First-principles data

Hf2ZrW3N6 (hafnium zirconium tungsten nitride) [P3, no. 143] by PET-MAD-S 1.6 (machine-learned potential) => mean atomic volume 12 A^3/atom
Sc2InN3 [I4/mmm] by GGA-PBE => mean atomic volume 12 A^3/atom
intermetallic WAu7 [Im-3m, no. 229] by EAM (force field) => mean atomic volume 17 A^3/atom
defect chalcopyrite zinc aluminum selenide by SevenNet-0 (machine-learned potential) => mean atomic volume 25 A^3/atom; vs measured: volume 23.58 Å³/atom (diffraction)
D023-Ga3Zr [I4/mmm, no. 139] by PET-OMat-S (machine-learned potential) => mean atomic volume 18 A^3/atom
ordered Cd0.4Zn0.6S0.6Te0.4 [R3m, no. 160] by GGA-PBEsol => mean atomic volume 25 A^3/atom
TiNiGe [Pnma] by GGA-PBEsol => mean atomic volume 14 A^3/atom
TiCs2Cl4Br2 [Imm2, no. 44] by GGA-PBEsol => mean atomic volume 31 A^3/atom
alpha-ZrSi [Pnma] by r²SCAN => mean atomic volume 18 A^3/atom; vs measured: volume 17.41 Å³/atom (diffraction)
ordered Ge0.25Si0.75 [P3m1, no. 156] by SevenNet-l3i5 (machine-learned potential) => mean atomic volume 21 A^3/atom
intermetallic ZnBi [Pbca, no. 61] by DFT-LDA => mean atomic volume 26 A^3/atom; vs measured: ZnBi (P63mc): volume 33.44 Å³/atom (diffraction)
In2Ga3AlSb2As4 [Cm] by MACE-MPA-0+D3(BJ) (machine-learned potential) => mean atomic volume 27 A^3/atom
AlGa2N3 (aluminum gallium nitride) [Imm2, no. 44] by GGA-PBEsol => mean atomic volume 11 A^3/atom
ordered In1.5Ga0.5SeS2 [P1, no. 1] by GGA-PBE => mean atomic volume 23 A^3/atom
beta1-NiZn [P4/mmm] by GGA-PBEsol => mean atomic volume 11 A^3/atom; vs measured: volume 12.19 Å³/atom (diffraction)
ordered Al0.5In0.5As0.5Sb0.5 [Pmm2, no. 25] by GGA-PBE => mean atomic volume 30 A^3/atom
CdTl2GeTe4 [I-42m, no. 121] by r²SCAN => mean atomic volume 33 A^3/atom; vs measured: volume 31.08 Å³/atom (175 K, diffraction)
CuAu-ordered AlGaN2 [P-4m2] by r²SCAN => mean atomic volume 11 A^3/atom
Li2SbNbO6 [R-3, no. 148] by GGA-PBEsol => mean atomic volume 11 A^3/atom
AlGaNP [P3m1, no. 156] by r²SCAN => mean atomic volume 15 A^3/atom
CdCs4AsP [R3m, no. 160] by GGA-PBEsol => mean atomic volume 45 A^3/atom
MgGeAs2 [I-42d] by DFT-LDA => mean atomic volume 24 A^3/atom
3R-MoSSe [R3m, no. 160] by DFT-LDA => mean atomic volume 18 A^3/atom
ordered SnS0.5Se1.5 [Pc, no. 7] by PET-MAD-S 1.6+D3(BJ) (machine-learned potential) => mean atomic volume 25 A^3/atom
CdTiO3 [R3c] by r²SCAN => mean atomic volume 11 A^3/atom; vs measured: CdTiO3 (Pna21): volume 11.03 Å³/atom (diffraction)
GeSiO4 [P21] by PET-OMAD-S (machine-learned potential) => mean atomic volume 15 A^3/atom
In6Sb2AsP3 [P31m, no. 157] by SevenNet-0 (machine-learned potential) => mean atomic volume 30 A^3/atom
ordered Sr0.5Ca0.5TiO3 [I-42m, no. 121] by PET-OMat-S (machine-learned potential) => mean atomic volume 12 A^3/atom
NbZr3HfC3N2 [Imm2, no. 44] by PET-MAD-S 1.6 (machine-learned potential) => mean atomic volume 12 A^3/atom
WGeSi [I4mm] by PET-OMat-S (machine-learned potential) => mean atomic volume 15 A^3/atom
ordered Ga0.25Sc0.25Al0.5N [Pm, no. 6] by GGA-PBE => mean atomic volume 12 A^3/atom
ordered CdCl1.5Br0.5 [P3m1, no. 156] by PET-MAD-S 1.6+D3(BJ) (machine-learned potential) => mean atomic volume 26 A^3/atom